monoclinic ScAlO₃ (space group Cm), uniaxial ε_[100] = -2.4%, ε⊥ = 0
functional: DFT-PBEsol
remark: doubtful
orientationally averaged effective hole mass (harmonic average): 1.504 m₀

orthorhombic ZrSi₂O₆ (space group C222), under biaxial strain of -2.4% in the (001) plane
functional: DFT-PBEsol
remark: doubtful
orientationally averaged effective hole mass (harmonic average): 1.963 m₀

2H-PbI₂
functional: PBE+D3(BJ)
lowest zone-center optical phonon frequency (negative if imaginary): 61.24 cm^-1
average electronic part of the relative permittivity: 6.270
zero-frequency electronic refractive index (directional average): 2.504
measured: electronic permittivity = 6.1 (2H, in the basal plane), refractive index = 2.7

tetragonal Ba₂ZrPbO₆ (space group P4/mmm)
functional: WC
calculated direct band gap: 1.284 eV

hexagonal LiRh (space group P-6m2), under biaxial strain of -3% in the (0001) plane
functional: DFT (LDA)
DOS within ~0.2 eV of EF: 0.628 states/eV per atom
mean Fermi speed: 5.071 10⁵ m/s
strain energy per atom: 36.78 meV atom⁻¹
average of the two in-plane principal stresses (tension taken as positive): -17.00 GPa

Al5P2As3 (space group R3m)
functional: DFT-PBEsol
effective mass of electrons: 0.31 m₀

tetragonal HfNi₂Si₂ (space group I4/mmm), -1% uniaxial strain parallel to [001]
functional: MACE-MPA-0 (machine-learned potential)
strain energy per atom: 0.690 meV atom⁻¹
applied uniaxial stress (σ > 0 for tension): -1.625 GPa

rhombohedral Sn₄S₇Se (space group R3m)
functional: DFT (LDA)
remark: doubtful
orientationally averaged effective hole mass (harmonic average): 0.749 m₀

orthorhombic Li₃TaO₄ (space group Pmn2₁)
functional: DFT-PBEsol
calculated direct band gap: 5.473 eV
measured: Li3TaO4 (alloy, Fm-3m): smallest direct gap = 4.95 eV (diffuse reflectance)

orthorhombic ZrVSi₂ (space group Immm)
functional: vdW-DF-cx
lowest zone-center optical phonon frequency (negative if imaginary): 97.31 cm^-1

Li3LaBi2 (space group P-3m1), +1% biaxial strain in the (0001) plane
functional: r²SCAN+D3(BJ)-ATM
remark: without LO-TO splitting
highest optical phonon frequency at Γ: 346 cm^-1

tetragonal Ba₂NbTiO₆ (space group P4/mmm), +6.75% shear deformation between [100] and [001]
functional: PET-OMat-S (machine-learned potential)
strain energy per atom: 18.52 meV atom⁻¹
shear component of the stress tensor: 6.438 GPa

rhombohedral Ru₅Ir (space group R32)
functional: DFT-r2SCAN
E_f: -0.04 eV atom⁻¹

monoclinic ScAl₃O₆ (space group Cm)
functional: DFT-PBEsol
density ρ: 3.665 g/cm³
average nearest-neighbor distance: 1.896 Å
a: 12.00 Å
b-axis length: 3.091 Å
unit-cell edge length c: 5.492 Å
β angle of the conventional unit cell: 99.21 deg

chalcopyrite LiInTe2 (space group I-42d)
functional: GW (G₀W₀@PBE)
calculated direct band gap: 2.325 eV
measured: band gap = 1.5 eV (tetragonal, direct)

CoPdSi4 (space group I41/amd)
functional: MACE-MPA-0 (machine-learned potential)
bulk modulus B0: 156 GPa

tetragonal BaSrTi₂O₆ (space group P4mm), under biaxial strain of -0.8% in the (001) plane
functional: DFT-r2SCAN
calculated direct band gap: 2.327 eV
measured: BaSrTi2O6 (alloy, Pm-3m): smallest direct gap = 3.96 eV (film, optical transmittance)

SnGeSe2 (space group Pmn21), -0.75% biaxial strain in the (010) plane
functional: DFT-HSE06
calculated bandgap energy: 0.65 eV

GaB2N2P (space group P3m1), at 8 GPa
functional: DFT-PBEsol
effective mass of electrons: 0.41 m₀

orthorhombic Ge₂SiC (space group Pmm2), at a pressure of 6 GPa
functional: PET-MAD-S 1.6 (machine-learned potential)
average volume per atom: 15.9 A^3/atom

orthorhombic Cd₅Ga₃ (space group Pmmm), under biaxial strain of +3% in the (010) plane
functional: DFT-PBEsol
a: 3.070 Å
b-axis length: 4.026 Å
unit-cell edge length c: 13.38 Å
density ρ: 7.746 g/cm³
average nearest-neighbor distance: 3.017 Å
shortest Ga nearest-neighbour distance: 2.998 Å

monoclinic HfCl₃ (space group C2/m)
functional: rev-vdW-DF2
average volume per atom: 23.7 A^3/atom

L12 PdCu₃
functional: DFT-PBEsol
average volume per atom: 12.2 A^3/atom
measured: volume = 12.56 Å³/atom (diffraction)

monoclinic TaNb₇C₄N₄ (space group C2), (001) biaxial strain, ε∥ = +2.4%, ε⊥ = 0
functional: DFT-r2SCAN
average nearest-neighbor distance: 2.249 Å
shortest Ta nearest-neighbour distance: 2.248 Å
largest Ta–ligand distance in the first coordination shell: 2.269 Å